formula  symmetry  system  functional  remark  result  lab value
Ba2SrCaS4  #65  -  DFT (PBEsol)  -  volume per atom 28.5 Å³ per atom  -
Li2GeO3  #36  -  DFT (PBEsol)  -  calculated bandgap energy 3.67 eV  optical gap = 6.0 eV
Hf3TaMn4  P4/mmm  -  AM05  -  density of states within about 0.2 eV of the Fermi energy 1.030 states/eV per atom  -
ZnGaSnBi3  #44  sheared by +2.25% between the [001] and [100] axes  SevenNet-l3i5 (machine-learned potential)  -  strain energy Es 0.301 meV per atom; shear stress component 0.132 GPa  -
YGaO3  #99  in the BiGaO3 lattice  HSE06+D3  -  CBM effective mass 0.34 m₀  -
brannerite-type ZnV2O6  -  biaxial ε∥ = +1.5%, (010) plane  hybrid DFT (HSE06)  -  calculated lowest direct band-gap energy E_dir 3.746 eV  unstrained ZnV2O6 (C2/m): smallest direct gap = 2.6 eV (powder, diffuse reflectance)
NiAuSn4  #123  -  PBEsol+DMFT  -  largest paramagnetic-state d-shell local moment at long times 0.039 Bohr magnetons; max. instantaneous d moment 0.953 Bohr magnetons; ratio of the quasiparticle effective mass to the band mass 1.073  -
AlGa  #166  biaxial ε∥ = -1.5%, (0001) plane  AM05  doubtful: the k-mesh, or the interpolation on it, may be too coarse  volume per atom 16.6 Å³ per atom  -